[r2SCAN+U] triclinic Fe2CrO3F3 [#2]: E_f = -2.2 eV per atom
[PBE] tetragonal CsAlS2 [#93]: average volume per atom = 31 Å^3/atom
[r2SCAN] Eu(OH)I2 [P21/m]: density = 5.27 g cm⁻³, E_compound − E_competing phases = -23 meV per atom, cohesive energy E_c = 3.64 eV per atom, density of states at the Fermi level = 0.61 per eV per atom
[r2SCAN+U] rhombohedral Mg3CoO4 [#166] (remark: the magnetic order is undecided): largest site-resolved magnetic moment = 2.62 Bohr magnetons, magnetization = 0.47 T, energy of the lowest non-ferromagnetic order relative to the ferromagnetic state = 0.0 meV per magnetic atom
[r2SCAN] tetragonal FeIr3 [#139]: density = 19.05 g cm⁻³, E_compound − E_competing phases = 16 meV per atom, cohesive energy E_c = 6.61 eV per atom; vs expt.: FeIr3 (chengdeite, Pm-3m): density = 19.3 g/cm³ (X-ray density)
[r2SCAN+rVV10] triclinic I4O10 [#2]: density = 4.79 g cm⁻³, E_compound − E_competing phases = 77 meV per atom, cohesive energy E_c = 2.66 eV per atom; vs expt.: I4O10 (P21/c): density = 4.98 g/cm³ (298 K)
[r2SCAN+U] tetragonal MnScO4 [#141]: average volume per atom = 12 Å^3/atom
[HSE06] monoclinic YScCl3 [#12]: computed direct band gap = 1.29 eV
[r2SCAN+U] orthorhombic RbFeO2 [#33]: largest site-resolved magnetic moment = 3.67 Bohr magnetons, magnetization = 0.00 T, energy of the lowest non-ferromagnetic order relative to the ferromagnetic state = -333 meV per magnetic atom; vs expt.: RbFeO2 (Pbca): ordered moment = 3.925 μB (for Fe, neutron powder diffraction)
[HSE06] tetragonal Cs2InNbSe4 [#121]: computed band gap = 1.8 eV
[r2SCAN] orthorhombic LiCoN [#51]: density = 4.14 g cm⁻³, cohesive energy E_c = 3.88 eV per atom, density of states at the Fermi level = 0.096 per eV per atom
[r2SCAN] monoclinic CoRhPd2Sn4 [#6]: G-modulus = 44 GPa, elastic modulus = 118 GPa